Calculated properties

rutile titanium(IV) oxide, P replacing O (P_{O}), 1/16 substitution by PBE → lattice constant a 4.911 Å, lattice constant c 2.963 Å, mean distance from the doped site to its 3 nearest neighbours 2.422 Å, change in volume per atom 10.71 %
wurtzite cadmium(II) telluride [P6₃mc] by SevenNet-l3i5 (machine-learned potential) → volume 36 Å³ per atom; vs experiment: CdTe (F-43m): volume 34.01 Å³/atom (diffraction)
(100)-oriented t-zirconium(IV) oxide surface, slab thickness = 9.0 Å by LDA → electron affinity 2.5 eV; vs experiment: ZrO2 (phase not stated): electron affinity 2.07 eV
Sc2PBr3 [P4/mmm], Te substituting for P, 1 in 4 by PBE → density of states within about 0.4 eV of the Fermi level 0.286 states/eV per atom
(001)-oriented α-elemental iron surface, slab thickness = 12.9 Å by PBE (remark: doubtful: it includes the strain energy of another functional's geometry) → surface energy 2.5 J/m²; vs experiment: Fe (Im-3m): mean surface energy 2.1 J/m² (generally measured just below the melting point)
(112̄0)-oriented GaAl₃N₃P surface [P3m1], slab thickness = 6.6 Å by PBE → mean distance to the nearest neighbour 1.908 Å, distance between the film's outermost nuclei 6.449 Å, shortest distance between two atoms 1.791 Å
NbWSe3Te [P3m1], Ta substituting for Nb, 1 in 4 by rev-vdW-DF2 (remark: doubtful: it includes the strain energy of another functional's geometry) → substitution energy 0.2 eV
NaCuAs [P6₃/mmc], neutral missing Na atom (V_{Na}), vs. pure elements, 24 atoms/cell by r2SCAN (remark: doubtful: it includes the strain energy of another functional's geometry) → formation energy 2.5 eV
Al₂SiO₅ [Cmcm] by HSE06 → calculated widest gap near the Fermi level 7.556 eV, calculated gap between filled and empty levels 7.556 eV; vs experiment: Al2SiO5 (Pnma): band gap 9.1 eV (single crystal, XPS valence edge plus core-level electron energy loss onset)
MoP2 [C2/m] by PBE → volume 15 Å³ per atom
(001)-oriented AgCuSn surface [I4/mmm], slab thickness = 12.6 Å by r2SCAN → work function 4.4 eV
(010)-oriented HfTa₃ surface [Cmmm], slab thickness = 4.7 Å by LDA (remark: doubtful: it includes the strain energy of another functional's geometry) → surface energy 2.4 J/m²